Simulation summary

Compound  Space group  lab value  Theory  Result
Tl5SbO5  Cmc21  -  DFT (r2SCAN)  crystal density 9.07 g/cc; energy above the lowest-energy combination of other phases -44 meV per atom; atomisation energy per atom 3.51 eV atom⁻¹
strontium cobalt germanide (SrCo2Ge2)  I4/mmm  -  DFT (r2SCAN)  crystal density 6.50 g/cc; energy above the lowest-energy combination of other phases -19 meV per atom; atomisation energy per atom 4.16 eV atom⁻¹; total DOS at the Fermi energy 0.29 per eV per atom
1T-HfS2  -  -  HSE06+D3  net magnetic moment μ 0.00 μ_B/atom
intermetallic Li3PbSn2  P4/mmm  -  DFT (r2SCAN)  ρ(300 K) for 8 nm × 8 nm wire from r2SCAN 13.9 micro-ohm cm
HfGeTe4  Cmc21  volume = 29.03 Å³/atom (290 K, diffraction)  r2SCAN+D4  volume 30.1 A^3/atom
thallium tungsten oxide (Tl2WO4)  F-43m  Tl2WO4 (hexagonal): density = 7.854 g/cm³  r2SCAN+rVV10  crystal density 8.30 g/cc; energy above the lowest-energy combination of other phases 333 meV per atom; atomisation energy per atom 4.93 eV atom⁻¹
intermetallic Li3Tl2Pb  P-3m1  -  PBEsol, Reuss's bound at 300 K  Reuss lower bound on the bulk modulus at T = 300 K from GGA-PBEsol 28.5 GPa
YbCl2  Fm-3m  -  DFT (r2SCAN)  optical dielectric constant calculated with r2SCAN 3.79
rubidium silver cadmium arsenide (RbAgCd4As2)  R-3m  -  DFT-PBE  heat of formation -0.20 eV atom⁻¹
HoBiHg2O6  R-3  -  DFT (r2SCAN)  volume 14.2 A^3/atom
intermetallic WOs2Zn  Fm-3m  -  DFT (r2SCAN)  volume 14.4 A^3/atom
rubidium yttrium indium fluoride (Rb2YInF6)  Fm-3m  -  r2SCAN+rVV10  heat of formation -3.27 eV atom⁻¹